First-principles data

Formula; Space group; Method; Volume per atom [A^3/atom]; measured
CrCl2; Pnn2; SevenNet-0 (machine-learned potential); 24.8; CrCl2 (Pnnm): volume = 22.88 Å³/atom (diffraction)